DFT results

crystal, symmetry, case, theory, remark, result, experiment
MgSnO3, "P4mm, #99", -, vdW-DF, doubtful, hole mass (harmonic mean over directions) 2.422 m_e, -
MgSe, P63mc, +3.6% shear strain between [11-20] and [1-100], PET-OMat-S (machine-learned potential), -, energy relative to the unstrained cell 1.675 meV/atom; shear stress 0.546 GPa, -
ordered Hg0.5Zn0.5S0.5Se0.5, "R3m, #160", (0001)-plane biaxial strain: +3%, Stillinger-Weber (force field), -, "energy relative to the unstrained cell 16.32 meV/atom; mean in-plane stress, positive in tension 3.563 GPa", -
BaPbHf2O6, "Pmm2, #25", -, SevenNet-l3i5 (machine-learned potential), -, formation energy -2.97 eV/atom, -
CuAlCl2Br2, "Cm, #8", -, PBE+D3(BJ), doubtful, hole mass (harmonic mean over directions) 2.797 m_e, -
ordered TiGa0.5Al0.5, "Cmmm, #65", -, MACE-MPA-0 (machine-learned potential), -, volume 15.9 Å³/atom, -
YScGaN3, "P3m1, #156", in the YScInN3 lattice, DFT-PBEsol, -, mean distance to the nearest neighbour 2.303 Å; mean distance from the Ga site to its 6 nearest neighbours 2.271 Å, -
NbGeC2, "P6_3mc, #186", pressure: 6 GPa, AM05, doubtful, density of states at the Fermi level 0.407 states/eV per atom, -
ReMo3SSe7, "P3m1, #156", -, GFN1-xTB (tight binding), doubtful: it relaxed to a cell whose proportions differ from the given one's by over 8%, density of states within about 0.4 eV of the Fermi level 0.285 states/eV per atom, -
AlTaO4, Pbcn, -2% uniaxial strain along [010], DFT-PBEsol, -, volume 10.0 Å³/atom, unstrained AlTaO4 (Pbcn): volume 10.06 Å³/atom (diffraction)
CdSeMoO6, -, "2D form, strained +1% along both in-plane axes", DFT-r2SCAN, -, mean distance to the nearest neighbour 1.807 Å; height between the outermost atoms 7.778 Å; shortest distance from Mo to its first shell of neighbours 1.700 Å; longest distance from Mo to its first shell of neighbours 1.900 Å, -
ordered Ge1.5Si1.5N4, "R-3m, #166", +1.2% uniaxial deformation along [0001], DFT-PBEsol, -, "energy relative to the unstrained cell 2.396 meV/atom; uniaxial stress, positive in tension 7.260 GPa", -